| crystal | space group | method | remark | result | measured |
|---|---|---|---|---|---|
| Ga4Al2As3P3 | C2 | DFT-PBEsol | doubtful | average electronic part of the relative permittivity 10.89; long-wavelength index of refraction (isotropic average) 3.300 | - |
| BaCdOS | P6_3mc | HLE16 | - | average electronic part of the relative permittivity 3.797; long-wavelength index of refraction (isotropic average) 1.949; linear birefringence (e-ray index minus o-ray index) -0.144 | - |
| ZnCd3Se8 | R-3 | DFT-PBEsol | doubtful | average electronic part of the relative permittivity 12.92; long-wavelength index of refraction (isotropic average) 3.595 | - |
| K2LaO6I | Fm-3m | AM05 | - | average electronic part of the relative permittivity 3.677; long-wavelength index of refraction (isotropic average) 1.917; linear birefringence (e-ray index minus o-ray index) 0.000 | - |
| YAgSn2S4 | P2/m | DFT-PBEsol | doubtful | average electronic part of the relative permittivity 13.55; long-wavelength index of refraction (isotropic average) 3.682 | - |
| NaAg3ZrSe3S | R3m | DFT-PBEsol | - | average electronic part of the relative permittivity 5.908; long-wavelength index of refraction (isotropic average) 2.431 | - |
| AgBC4PN3 | R3m | DFT-PBEsol | - | average electronic part of the relative permittivity 2.922; long-wavelength index of refraction (isotropic average) 1.709; linear birefringence (e-ray index minus o-ray index) 0.236 | - |
| HgSb2S2Cl2 | C2/m | DFT-PBEsol | doubtful | average electronic part of the relative permittivity 9.311; long-wavelength index of refraction (isotropic average) 3.051 | - |
| NaBa3SrTa3O12 | R-3m | DFT-PBEsol | - | average electronic part of the relative permittivity 4.767; long-wavelength index of refraction (isotropic average) 2.183; linear birefringence (e-ray index minus o-ray index) 0.003 | - |
| Ba2PbSrO4 | Cmmm | DFT-PBEsol | - | average electronic part of the relative permittivity 5.191; long-wavelength index of refraction (isotropic average) 2.278 | - |
| Ba3La3As2PSe3 | Cm | DFT-PBEsol | doubtful | average electronic part of the relative permittivity 9.947; long-wavelength index of refraction (isotropic average) 3.154 | - |
| BeCu2I4 | I-42m | SG4 | - | average electronic part of the relative permittivity 5.190; long-wavelength index of refraction (isotropic average) 2.278; linear birefringence (e-ray index minus o-ray index) -0.007 | - |
| Cs2MgBr3Cl | Immm | DFT-PBEsol | - | average electronic part of the relative permittivity 3.031; long-wavelength index of refraction (isotropic average) 1.741 | - |
| yttrium niobate | P2/c | EV93 | - | average electronic part of the relative permittivity 4.784; long-wavelength index of refraction (isotropic average) 2.187 | - |
| LiTaIrAl | F-43m | EV93 | - | average electronic part of the relative permittivity 19.59; long-wavelength index of refraction (isotropic average) 4.426; linear birefringence (e-ray index minus o-ray index) 0.000 | - |
| Cs2Ga2P2O | C2/m | DFT-PBEsol | doubtful | average electronic part of the relative permittivity 6.540; long-wavelength index of refraction (isotropic average) 2.557 | - |
| lithium tungsten oxide | R-3 | DFT-PBEsol | - | average electronic part of the relative permittivity 2.815; long-wavelength index of refraction (isotropic average) 1.678; linear birefringence (e-ray index minus o-ray index) 0.002 | refractive index = 1.658 (powder, at 589 nm, in the basal plane, grain immersion) |
| MgLi2SiSe4 | I-42m | DFT-PBEsol | - | average electronic part of the relative permittivity 5.092; long-wavelength index of refraction (isotropic average) 2.257; linear birefringence (e-ray index minus o-ray index) -0.018 | - |
| In4AlP5 | I-4m2 | DFT-PBEsol | doubtful | average electronic part of the relative permittivity 10.76; long-wavelength index of refraction (isotropic average) 3.281 | - |
| BeZn4S3Te2 | R3m | EV93 | doubtful | average electronic part of the relative permittivity 6.383; long-wavelength index of refraction (isotropic average) 2.526 | - |
| yttrium lithium fluoride | I4_1/a | DFT-PBEsol | - | average electronic part of the relative permittivity 2.366; long-wavelength index of refraction (isotropic average) 1.538; linear birefringence (e-ray index minus o-ray index) 0.034 | refractive index = 1.477 (single crystal, at 633 nm) |
| HfSnGeSiO8 | Imm2 | DFT-PBEsol | - | average electronic part of the relative permittivity 4.391; long-wavelength index of refraction (isotropic average) 2.095 | - |
| SrCaO2 | I4_1/amd | DFT-PBEsol | - | average electronic part of the relative permittivity 3.877; long-wavelength index of refraction (isotropic average) 1.969; linear birefringence (e-ray index minus o-ray index) 0.001 | - |
| Ca4Pb6As6O24BrCl | P-3 | DFT-PBEsol | - | average electronic part of the relative permittivity 4.335; long-wavelength index of refraction (isotropic average) 2.082; linear birefringence (e-ray index minus o-ray index) 0.036 | - |
| SrSO2 | Aea2 | DFT-PBEsol | - | average electronic part of the relative permittivity 4.069; long-wavelength index of refraction (isotropic average) 2.017 | - |
| Mg2ZnHgTe4 | Pm | DFT-PBEsol | doubtful | average electronic part of the relative permittivity 8.216; long-wavelength index of refraction (isotropic average) 2.866 | - |
| CsTlCl2 | R3m | HLE16 | - | average electronic part of the relative permittivity 2.525; long-wavelength index of refraction (isotropic average) 1.589 | - |
| InGaF6 | R-3 | GAM | - | average electronic part of the relative permittivity 2.237; long-wavelength index of refraction (isotropic average) 1.496; linear birefringence (e-ray index minus o-ray index) 0.011 | - |
| Mg2Cd2SeTe3 | Amm2 | DFT-PBEsol | doubtful | average electronic part of the relative permittivity 6.828; long-wavelength index of refraction (isotropic average) 2.613 | - |
| Ag2ZnSiO4 | I-4 | DFT-PBEsol | doubtful | average electronic part of the relative permittivity 4.982; long-wavelength index of refraction (isotropic average) 2.232 | - |
| CsKPb2Br6 | Amm2 | DFT-PBEsol | doubtful | average electronic part of the relative permittivity 4.258; long-wavelength index of refraction (isotropic average) 2.063 | - |
| MoWO6 | P1 | DFT-PBEsol | - | average electronic part of the relative permittivity 6.206; long-wavelength index of refraction (isotropic average) 2.491 | - |